{"formula": "Li9Pb4", "sg": "P63/mmc", "xc": "DFT (PBE)", "volumetric mass density [g/cm³]": 5.554, "average distance from each atom to its closest neighbor [Å]": 2.866, "unit cell dimension a [Å]": 4.829, "lattice parameter c [Å]": 26.39, "average distance from the Pb site to its first coordination shell [Å]": 3.114}
{"formula": "MnTe", "sg": "No. 36", "xc": "DFT (r2SCAN)", "maximum local spin moment [Bohr magnetons]": 4.264, "experiment": "MnTe (P63/mmc): ordered moment = 4.62 μB (single crystal, for Mn, 2 K, single-crystal neutron diffraction)"}
{"formula": "InGaS2", "sg": "P4/mmm", "xc": "SCAN", "mean atomic volume [A^3/atom]": 20}
{"formula": "ScZnInO4", "sg": "R3m", "case": "-0.8% uniaxial strain along [11-20]", "xc": "SevenNet-l3i5+D3(BJ) (machine-learned potential)", "mean atomic volume [A^3/atom]": 13}